Calculated properties

[r²SCAN+rVV10] InSbSe3 (Cmc21): cell volume per atom = 27 Å³ per atom
[r²SCAN] intermetallic MnAu₂Zn (Fm-3m): cell volume per atom = 16 Å³ per atom
[r²SCAN+rVV10] Ba₄SrTe₅ (barium strontium telluride) (R-3m): cell volume per atom = 42 Å³ per atom
[r²SCAN] PdIr2F9 (P321): cell volume per atom = 14 Å³ per atom
[r²SCAN] Mg2InSbO6 (R3): cell volume per atom = 11 Å³ per atom
[r²SCAN+U] CuFeP2O7 (P1): cell volume per atom = 11 Å³ per atom
[r²SCAN] La₅V₃O₇S₆ (Pmmn): cell volume per atom = 17 Å³ per atom
[r²SCAN+rVV10] HfSeS (P3m1): cell volume per atom = 24 Å³ per atom
[r²SCAN] Hf₂AlN MAX phase: cell volume per atom = 16 Å³ per atom
[r²SCAN] Sr₂TaO₃N (Cmcm): cell volume per atom = 15 Å³ per atom
[r²SCAN+U] CoSn(SO₄)₂ (P-1): cell volume per atom = 13 Å³ per atom
[r²SCAN+rVV10] SrGaAlTe4 (P4/nbm): cell volume per atom = 33 Å³ per atom
[r²SCAN] DySe₂ (dysprosium selenide) (P4/nmm): cell volume per atom = 23 Å³ per atom
[r²SCAN+rVV10] α-PbSnF₄: cell volume per atom = 16 Å³ per atom
[r²SCAN] Sn(SeO3)2 (Pa-3): cell volume per atom = 15 Å³ per atom
[r²SCAN+rVV10] C4H3AgN2O (P21/c): cell volume per atom = 10 Å³ per atom [observed: volume 10.41 Å³/atom (298 K, diffraction)]
[r²SCAN] Ca(NH2)2 (P21/c): cell volume per atom = 10 Å³ per atom
[r²SCAN] CuCo₄GaS₈ (copper cobalt gallium sulfide) (F-43m): cell volume per atom = 15 Å³ per atom
[r²SCAN+U] ZnNi₄O₈ (zinc nickel oxide) (R-3m): cell volume per atom = 11 Å³ per atom
[r²SCAN] YAlTeO₆ (P-31c): cell volume per atom = 12 Å³ per atom
[r²SCAN] Ba2YIrO6 (Fm-3m): cell volume per atom = 15 Å³ per atom
[r²SCAN] BiGaGeO5 (C2/c): cell volume per atom = 12 Å³ per atom
[r²SCAN] SrRuF₆ (strontium ruthenium fluoride) (P-1): cell volume per atom = 13 Å³ per atom
[r²SCAN] costibite (CoSbS): cell volume per atom = 17 Å³ per atom [observed: volume 17.15 Å³/atom (diffraction)]
[r²SCAN] YbAu₂Si₂ (ytterbium gold silicide) (I4/mmm): cell volume per atom = 18 Å³ per atom
[r²SCAN] RbCr₃S₅ (rubidium chromium sulfide) (C2/m): cell volume per atom = 20 Å³ per atom
[r²SCAN] NaEuAsS₄ (Ama2): cell volume per atom = 24 Å³ per atom [observed: volume 24.06 Å³/atom (100 K, diffraction)]
[r²SCAN] Sm₃AgSiS₇ (P6₃): cell volume per atom = 21 Å³ per atom
[r²SCAN+rVV10] Ba5P9 (Fdd2): cell volume per atom = 27 Å³ per atom [observed: volume 27.18 Å³/atom (diffraction)]
[r²SCAN+U] C2/c clinoferrosilite (FeSiO₃): cell volume per atom = 11 Å³ per atom [observed: FeSiO3 (Pbca): volume 10.94 Å³/atom (diffraction)]
[r²SCAN+rVV10] SnSe₂ (tin selenide) (Fd-3m): cell volume per atom = 27 Å³ per atom [observed: SnSe2 (P-3m1): volume 25.73 Å³/atom (diffraction)]
[r²SCAN+rVV10] Ba₂BiAlSe₅ (barium bismuth aluminum selenide) (Cmc2₁): cell volume per atom = 30 Å³ per atom